Calculated properties

Calculations on the (11-20) rhombohedral ordered Cd₀.₅Hg₀.₅S₀.₅Se₀.₅ surface (R3m, #160) (8.6 Å slab) with PBE yield a surface energy σ of 0.19 J/m². Calculations on a slab model of the (110) surface of MgO (magnesium oxide) (approximately 10 Å thick) with PBEsol yield a CBM depth below vacuum of 2.56 eV. Calculations on monoclinic TaNbTiVO₈ (Cm, #8) with HSE06 yield a computed bandgap of 0.00 eV. With HSE06@PBE, we obtain for monoclinic Cd₃S₂Se (Cm, #8) a computed bandgap of 1.69 eV. Calculations on the (110) surface of NbTaC2 (P4/mmm) (4.5 Å film) with PBE yield a surface energy σ of 1.67 J/m². With PBEsol, we obtain for F substituting for N in TiN (titanium nitride) (site fraction 1/16) a density of electronic states g(E) within roughly 0.4 eV on either side of the Fermi level of 0.402 states/eV per atom. With PBE, we obtain for the (110) tetragonal intermetallic TiTaRu₂ surface (P4/mmm, #123) (6.5 Å slab) (remark: doubtful: it includes the strain energy of another functional's geometry) a surface energy σ of 2.29 J/m². With PW91, we obtain for a (110) slab of tetragonal Ta₂NbC₃ (tantalum niobium carbide) (I4/mmm, #139) (8.9 Å slab) (remark: doubtful: it includes the strain energy of another functional's geometry) a surface energy σ of 1.55 J/m². With PBEsol, we obtain for trigonal Si₃Ge₂Sn (P3m1, #156) a C33 of 149.7 GPa, a C44 of 39.75 GPa, a Poisson's ratio (Hill) of 0.256, a Vickers hardness HV from an empirical formula of 6.318 GPa, a longitudinal sound velocity vl (polycrystalline) of 5.537 km s⁻¹ and a transverse elastic wave velocity in the polycrystal of 3.169 km s⁻¹. Calculations on Se substituting for F in tetragonal ordered Ba₀.₅Ca₀.₅FCl (P4mm, #99) (site fraction 1/8) with BLYP yield a net magnetic moment of the simulation cell (spin only) of 0.998 μ_B and a highest spin moment of any atom of 0.434 μ_B. With rev-vdW-DF2, we obtain for the (11-20) surface of AgCu2Sn (P-6m2) (8.1 Å film) (remark: doubtful: the cells may differ in a second way, such as a distortion that only some of them made, so their differences needn't come from the stated change) a vacuum work function of 4.06 eV. With PET-MAD-S 1.6 (machine-learned potential), we obtain for wurtzite InSb (P63mc) an average volume per atom of 35.0 Å^3/atom. Experimentally, InSb (F-43m) has a volume of 33.85 Å³/atom (diffraction). Calculations on Fe substituting for Nb (next to 6 S) in trigonal ordered NbS₁.₅Se₀.₅ (P3m1, #156) (site fraction 1/8) with PBE+D3(BJ) (remark: doubtful) yield a lattice parameter a of 3.297 Å, a c-axis lattice parameter of 12.03 Å, an average distance from the dopant site to its 6 nearest neighbors of 2.338 Å and a relative change in volume per atom of -2.457 %. Calculations on monoclinic Al₂GaB₃N₆ (Cm, #8) with PET-OMat-S (machine-learned potential) yield a longitudinal sound velocity vl (polycrystalline) of 10.35 km s⁻¹, a transverse elastic wave velocity in the polycrystal of 5.908 km s⁻¹ and a Debye temperature from elastic constants of 958.3 K. Calculations on a (010) slab of orthorhombic BaSrCuO₃ (barium strontium copper oxide) (Imm2, #44) (6.0 Å slab) with PBEsol yield a surface energy σ of 0.97 J/m². With LDA, we obtain for the (110) cubic ordered Sn₀.₅Ge₀.₅ surface (F-43m, #216) (d_slab = 8.6 Å, hydrogen termination) an E_vac − E_VBM of 4.31 eV. With LDA, we obtain for a neutral As vacancy defect in trigonal Al₆As₂PSb₃ (P31m, #157) (36-atom supercell) (remark: doubtful) a net magnetic moment of the simulation cell (spin only) of 0.000 μ_B and a highest spin moment of any atom of 0.000 μ_B. With PBEsol, we obtain for the (010) surface of TiCoSi (Pnma) (5.5 Å film) a surface energy σ of 2.73 J/m². Calculations on trigonal TiO₂ (titanium oxide) (P3₂21, #154) with PBE yield a heat of formation of -3.02 eV per atom. When TiO2 (rutile, P42/mnm) is measured, the formation enthalpy is -944 kJ/mol (298 K). With LDA, we obtain for a neutral Cd vacancy defect in alpha-CdSO₄ (24-atom supercell) a net magnetic moment of the simulation cell (spin only) of 2 μ_B and a highest spin moment of any atom of 0.328 μ_B. With PBE+D3(BJ), we obtain for an ultrathin sheet of monoclinic ordered W₀.₅Mo₀.₅Te₂ (Cm, #8) (1-layer-thick film) a mean nearest-neighbour (NN) spacing of 2.721 Å, a separation of the outermost nuclei along the surface normal of 3.641 Å, a lattice parameter a of 3.508 Å and a unit cell dimension b of 6.077 Å. With r2SCAN, we obtain for the (110) cubic intermetallic ThPdSn surface (F-43m, #216) (11.9 Å slab) a surface energy σ of 1.43 J/m². Calculations on a (010) slab of monoclinic TiNbSi₄ (titanium niobium silicide) (P2₁/m, #11) (7.1 Å slab) with PBEsol yield a density of electronic states g(E) within roughly 0.2 eV on either side of the Fermi level of 0.420 states/eV per atom. Calculations on the (010) orthorhombic GeSi₄C surface (Imm2, #44) (3.7 Å slab) with PBEsol yield a surface energy σ of 1.06 J/m². Calculations on the (001) Ni surface (5.2 Å slab) with revPBE yield a vacuum work function of 4.77 eV. In the lab, it shows a work function of 5.22 eV ((001) face). With HSE06, we obtain for a slab model of the (111) surface of SrF₂ (strontium fluoride) (~10 Å thick, outermost F replaced by Cl) a computed direct band gap of 6.791 eV. Calculations on Zn substituting for Ga in rhombohedral LaGaO₃ (R-3c, #167) (site fraction 1/6) with PET-OMat-S+D3(BJ) (machine-learned potential) yield a substitution energy E_sub of 2.49 eV. With LAK, we obtain for monoclinic AlB₃N₃P (Cm, #8) a computed bandgap of 0.92 eV. With PBEsol+D3(BJ), we obtain for the (110) orthorhombic LaSO surface (Cmce, #64) (8.0 Å slab) a CBM depth below vacuum of 1.88 eV. Calculations on the (110) tetragonal PbSn₄SeTe₄ surface (I4mm, #107) (6.4 Å slab) with r2SCAN (remark: doubtful: it includes the strain energy of another functional's geometry) yield a surface energy σ of 0.09 J/m². Calculations on the (010) orthorhombic Ge₂N₂O surface (Cmc2₁, #36) (8.8 Å slab) with RPBE yield an E_vac − E_VBM of 6.37 eV. Calculations on the (10-11) surface of trigonal Te (P3221) (14.8 Å film) with PBEsol yield a surface energy σ of 0.35 J/m².